Computed values

When the rubidium potassium sulfide RbKS (Pnma) is calculated with HSE06 hybrid DFT, the heat of formation is -1.12 eV/atom. We ran r2SCAN+SOC on the Mg-Pt-In compound MgPt₂In (P4/mmm) and found that its DOS near E_F (about ±0.2 eV) is 0.232 states/eV per atom and its mean Fermi speed is 10.57 10⁵ m/s. When In₃Ga₂P₄As (Imm2) is calculated with r2SCAN meta-GGA, the heat of formation is -0.40 eV/atom. When CaBi₂S₂O₂ (Cm) is calculated with DD-r2SCANH, the calculated bandgap energy is 2.10 eV. When TlPF₆ (thallous hexafluorophosphate) (R-3m) (-0.8% (0001) biaxial strain) is calculated with GGA-PBEsol, the lowest zone-center optical phonon frequency (negative if imaginary) is -27.14 cm-1, the orientationally averaged electronic relative permittivity ε_r,∞ is 2.288, the orientationally averaged refractive index in the long-wavelength limit is 1.513 and the signed birefringence (n_ε − n_ω) is 0.033. When LaZnSi (P63/mmc) is calculated with r2SCAN meta-GGA, the heat of formation is -0.73 eV/atom. We ran HSE06 hybrid DFT on In₂Al₂N₃As (Cmm2) (at a pressure of 4.5 GPa) and found that its V/N is 14.9 Å^3/atom. When the Mg-Au-Al compound MgAu₅Al (P4/mmm) is calculated with PET-OMat-S (machine-learned potential), the V/N is 18.2 Å^3/atom. We ran HSE06 hybrid DFT on the sodium beryllium arsenide NaBeAs (P-6m2) and found that its calculated bandgap energy is 1.05 eV. When the zinc lanthanum nickel arsenide ZnLaNi₂As₂ (P-3m1) is calculated with LDA (VWN), the DOS near E_F (about ±0.2 eV) is 0.624 states/eV per atom. When the Y-Hf-Ag compound YHfAg (P2₁/m) is calculated with HSEsol, the calculated bandgap energy is 0.00 eV. We ran BEEF-vdW on LuGeNO₂ (Imma) and found that its V/N is 11.0 Å^3/atom. Experimentally, unstrained SiC (8-layer polytype, P63mc) has a volume of 10.34 Å³/atom (diffraction). We ran GGA-PBEsol on 8H-carborundum (-3% strain applied along the [1-100] axis) and found that its V/N is 10.1 Å^3/atom. When the strontium calcium silicide SrCaSi (F-43m) is calculated with DFT-LDA, the harmonic mean of the directional hole effective masses is 0.485 mₑ, the modulus of rigidity (Hill average) is 20.77 GPa, the VRH-averaged elastic modulus E is 52.53 GPa, the elastic modulus C11 is 78.30 GPa and the elastic modulus C12 is 16.65 GPa. Measurements on unstrained WS2 (3R, R3m) find an optical gap of 2.07 eV. When 3R-WS2 (R3m) (-1.2% uniaxial strain along [1-100]) is calculated with HSE06+D3(BJ), the calculated bandgap energy is 1.58 eV. When CdZn2O3 (P3m1) is calculated with HSE06 hybrid DFT, the lowest zone-center optical phonon frequency (negative if imaginary) is 54.38 cm-1.